{"compound": "Ni6MnO7", "space_group": "C2/m", "method": "r2SCAN+U", "crystallographic density Dx [g cm⁻³]": 6.56, "signed distance to the hull of all other phases (positive above) [meV per atom]": 6}
{"compound": "Ba2BN2Br", "space_group": "R-3m", "method": "HSE06 hybrid DFT", "computed smallest valence-to-conduction band separation at the same k-point [eV]": 3.99}
{"compound": "KCu4Cl5", "space_group": "#4", "system": "spin-restricted", "method": "r2SCAN meta-GGA", "enthalpy of formation [eV/atom]": -0.88}
{"compound": "SrMg2FeH8", "space_group": "#164", "system": "spin-restricted", "method": "r2SCAN meta-GGA", "enthalpy of formation [eV/atom]": -0.43}
{"compound": "MnAlAs2", "space_group": "#122", "method": "r2SCAN meta-GGA", "enthalpy of formation [eV/atom]": -0.35}
{"compound": "LiBaMn3N3", "space_group": "P4/nmm", "method": "r2SCAN+rVV10", "enthalpy of formation [eV/atom]": -0.67}
{"compound": "TaW4C5", "space_group": "#38", "method": "r2SCAN+rVV10", "volume per atom [A^3/atom]": 10.6}
{"compound": "CsCdBr3", "space_group": "#194", "method": "HSE06 hybrid DFT", "computed smallest valence-to-conduction band separation at the same k-point [eV]": 4.12, "experiment": "optical gap = 4.1 eV (experimental value quoted from earlier work)"}
{"compound": "ScRhPd6", "space_group": "#225", "method": "DFT (PBE)", "volume per atom [A^3/atom]": 15.5}
{"compound": "BeCrCl4", "space_group": "#132", "method": "r2SCAN+rVV10", "net magnetic moment μ [μB per atom]": 0.00}
{"compound": "TaCoB2", "space_group": "#62", "method": "r2SCAN meta-GGA", "B0 [GPa]": 314}
{"compound": "Mg2VO3", "space_group": "#12", "method": "r2SCAN+U", "maximum on-site magnetic moment [Bohr magnetons]": 2.19, "volume magnetization μ0M [T]": 0.00, "ferromagnetic stabilization energy relative to the lowest competing magnetic order [meV per magnetic atom]": -197}